## Ge2Si11C [Imm2, no. 44], at 6 GPa
MACE-MPA-0 (machine-learned potential) results
average volume per atom: 18.0 A^3/atom

## Ag2HgSiS2Se2 [Fmm2, no. 42]
SevenNet-0+D3(BJ) (machine-learned potential) results
average volume per atom: 23.9 A^3/atom

## LiMnPO [Pmma, no. 51]
BEEF-vdW results
average volume per atom: 13.2 A^3/atom

## Cs2LiBiCl6 [Fm-3m, no. 225]
PBEsol results
average volume per atom: 28.9 A^3/atom

## MgZr2Pt9 [P4/mmm, no. 123]
r2SCAN results
average volume per atom: 15.9 A^3/atom

## Ni9AuSi2 [P4/mmm, no. 123]
SevenNet-l3i5 (machine-learned potential) results
average volume per atom: 11.4 A^3/atom

## Hf3Si3N8 [C2, no. 5], +1% biaxial strain in the (001) plane
PBEsol results
average volume per atom: 11.7 A^3/atom

## vacancy-ordered double perovskite cesium hexachloroplatinate(IV), -0.8% uniaxial strain along [110]
PET-MAD-S 1.6 (machine-learned potential) results
average volume per atom: 30.6 A^3/atom
experiment: unstrained Cs2PtCl6 (Fm-3m): volume = 29.41 Å³/atom (diffraction)

## Sn5STe4 [R-3m], +2% biaxial strain in the (10-10) plane
SevenNet-0 (machine-learned potential) results
average volume per atom: 31.7 A^3/atom

## C7H5Br2NO2 [P-1, no. 2], -1% uniaxial strain along [001]
r2SCAN+D3(BJ) results
average volume per atom: 12.0 A^3/atom
experiment: unstrained C7H5Br2NO2 (P-1): volume = 12.35 Å³/atom (293 K, diffraction)

## NiAu2 [Cmcm, no. 63]
EAM (force field) results
average volume per atom: 15.1 A^3/atom

## Ga4GeO4 [Cmc2_1, no. 36]
PBEsol results
average volume per atom: 16.9 A^3/atom

## SrLaCu2Ge12 [I4/mmm, no. 139], +0.5% biaxial strain in the (100) plane
PBEsol results
average volume per atom: 20.1 A^3/atom

## MgLaNi [C2/m, no. 12], at 2 GPa
r2SCAN results
average volume per atom: 22.3 A^3/atom

## ordered InAs0.875Sb0.125 [P-4m2, no. 115], +1.2% biaxial strain in the (001) plane
HSE06 results
average volume per atom: 29.5 A^3/atom

## Mn6Fe3Co2Ni [Cm, no. 8], +1% biaxial strain in the (001) plane
HSE06 results
average volume per atom: 10.1 A^3/atom

## BaZn2Si2O7 [Cmcm]
r2SCAN results
average volume per atom: 14.1 A^3/atom
experiment: BaZn2Si2O7 (Cmc21): volume = 13.93 Å³/atom (diffraction)

## In3PAs2 [P-3m1, no. 164]
r2SCAN results
average volume per atom: 22.2 A^3/atom

## ZrCu6Al [P4/mmm, no. 123]
r2SCAN results
average volume per atom: 13.4 A^3/atom

## FeRhCo2 [P4/mmm, no. 123]
PET-OMat-S (machine-learned potential) results
average volume per atom: 12.1 A^3/atom

## Cu4BeZnGe2Se6Te2 [Pm, no. 6]
PET-OMat-S (machine-learned potential) results
average volume per atom: 23.0 A^3/atom

## InS (indium(II) sulfide) [I4/mmm, no. 139], at 0.5 GPa
PET-OMat-S (machine-learned potential) results
average volume per atom: 22.7 A^3/atom
experiment: InS (Pnnm) at ambient pressure: volume = 23.29 Å³/atom (diffraction)

## SnAg3Au3In5 [P3m1, no. 156]
r2SCAN results
average volume per atom: 22.7 A^3/atom

## La3SO3 [R-3, no. 148]
PBEsol results
average volume per atom: 20.4 A^3/atom